Simulation summary

Crystal, Space group, Case, Functional, Remark, Result, observed
Ta6RhPt5, Immm, -, GGA-PBEsol, -, density of states within about 0.4 eV of the Fermi level 0.584 states/eV per atom; shear modulus (Hill average) 127.9 GPa; Young's modulus (Hill average) 331.5 GPa; Poisson's ratio (Hill average) 0.296; longitudinal speed of sound in a polycrystal 4.821 km/s; transverse speed of sound in a polycrystal 2.596 km/s, -
(100) Ag4Al5 surface, P-1, t_film = 16.1 Å, r2SCAN meta-GGA, -, surface energy 1.00 J/m², -
Po, Pm-3m, -, PET-MAD-S 1.6 (machine-learned potential), -, volume 36.8 Å³ per atom, "volume 37.43 Å³/atom (283 K, diffraction)"
D022 TiAl3, I4/mmm, "lead-for-aluminum substitution (site 1 of 2), sublattice concentration 1/27", GGA-PBEsol, -, substitution energy 1.41 eV, -
MgHf2C, P63/mmc, -, GGA-PBEsol, -, density of states within about 0.4 eV of the Fermi level 0.644 states/eV per atom, -
InGa3Al2N6, R3, -, r2SCAN meta-GGA, -, theoretical band gap 2.45 eV, -
Al5P4Sb, Cm, "neutral P vacancy (site 3 of 4), 30-atom cell", r2SCAN meta-GGA, -, mean outward shift of the defect site's first shell of neighbours -0.161 Å; largest shift of a host atom 0.366 Å, -
Ac4Cd4As3PO4, I4mm, -, HSE06 hybrid DFT, -, theoretical band gap 1.75 eV, -
GeSi9C2, Pmm2, "neutral Si vacancy (site 9 of 9), 48-atom cell, from the pure elements", OFR2, doubtful: it includes the strain energy of another functional's geometry, defect formation energy 1.29 eV, -
InGa5Al2N2P6, Cm, -, SOGGA, doubtful: it includes the strain energy of another functional's geometry, energy of mixing from Ga3AlNP3 and In3AlNP3 in the R3m structure 24.35 meV/atom, -
SrWGaO5, C2/c, "tantalum-for-tungsten substitution, sublattice concentration 1/4", rev-vdW-DF2, -, density of states within about 0.4 eV of the Fermi level 0.289 states/eV per atom, -
Sc2S2BrI, Pmm2, "2D sheet, number of layers: 1", HSE06+BSE, -, binding energy of the lowest direct exciton 0.808 eV; energy of the lowest bright exciton 2.108 eV, -
MgPd9Cu2, P4/mmm, "neutral Mg-on-Pd antisite (site 1 of 4), 48-atom cell, from the pure elements", GGA-PBEsol, -, defect formation energy -0.74 eV, -
Au3Cu2, C2/m, -, EAM (force field), -, shear modulus (Hill average) 33.85 GPa; Young's modulus (Hill average) 96.46 GPa; Poisson's ratio (Hill average) 0.425; longitudinal speed of sound in a polycrystal 3.971 km/s; transverse speed of sound in a polycrystal 1.437 km/s; elastic Debye temperature 199.1 K, -
(001) IrAsTe surface, P213, t_film = 12.3 Å, r²SCAN+rVV10, -, electron affinity 4.61 eV, -
(11-20) Co4NiCu2 surface, R3m, t_film = 3.7 Å, WC, -, work function 4.27 eV, -
(010) KGeF2Cl surface, P21/m, t_film = 5.9 Å, r2SCAN meta-GGA, -, surface energy 0.15 J/m², -
scheelite-type YVO4, I41/a, "W substituting for V, 1 in 4", TPSS, -, net spin moment of the cell 1 μB; largest spin moment on one atom 0.401 μB, -
Ba2Pb2HfZr3O12, P-4m2, -, HSE06 hybrid DFT, -, density 7.652 g/cm³; mean distance to the nearest neighbour 2.253 Å; lattice constant a 5.892 Å; lattice constant c 8.333 Å; mean distance from Hf to its 6 nearest neighbours 2.078 Å; mean distance from Zr to its 6 nearest neighbours 2.085 Å, -
Co5Ni, Pm, -, MACE-MPA-0 (machine-learned potential), -, volume 10.9 Å³ per atom, -
Ba2Pt3Ga, Pmm2, -, r2SCAN meta-GGA, -, lattice constant a 4.316 Å; lattice constant b 4.609 Å; lattice constant c 7.896 Å, -
La2Ir4RhGe3, P-4m2, "neutral iridium on the germanium site (4-fold site), calculated in a cell of 30 atoms", SCAN+rVV10, -, density of states within about 0.4 eV of the Fermi level 0.602 states/eV per atom, -
KYSiS4, P21, "Ba substituting for Y, 1 in 4", HSE06 hybrid DFT, -, substitution energy 2.73 eV, -
Cu9ZnGa2, P4/mmm, "neutral zinc on the gallium site, supercell size: 48 atoms, reference: pure elements", SG4, doubtful: it includes the strain energy of another functional's geometry, defect formation energy 0.19 eV, -
(001) TiO2 surface, Pnma, t_film = 9.0 Å, GGA-PBEsol, -, electron affinity 3.99 eV, TiO2 (phase not stated): electron affinity 3.9 eV
CuP2O4H4, P21/c, "silicon-for-phosphorus substitution, 12.5% Si substitution", HSE06+D3(BJ), -, theoretical widest gap near the Fermi level 2.171 eV; theoretical gap between filled and empty levels 1.682 eV; net spin moment of the cell 3 μB; largest spin moment on one atom 0.803 μB, -
YPtZnAl2, I4mm, -, r²SCAN+SOC, -, density of states within about 0.2 eV of the Fermi level 0.456 states/eV per atom, -
ZnInF6, R-3, "(11-20) surface, 13.2 Å film", r2SCAN meta-GGA, -, work function 10.29 eV, -
CaPt2In, P63/mmc, -, GGA-PBEsol, -, density of states within about 0.4 eV of the Fermi level 0.408 states/eV per atom, -
LaIr2Zn2B, P4/mmm, "Ba substituting for La, 1 in 4", BEEF-vdW, -, density of states within about 0.4 eV of the Fermi level 0.340 states/eV per atom, -
2H-WTe2, -, "tin-for-tellurium substitution, sublattice concentration 1/16", rVV10, doubtful, net spin moment of the cell 0.183 μB; largest spin moment on one atom 0.023 μB, -
In3GaScAlP6, C2, -, MS0, -, hole mass (harmonic mean over directions) 0.442 m_e; energy of mixing from In3GaAl2P6 and In3GaSc2P6 in the C222 structure 2.413 meV/atom, -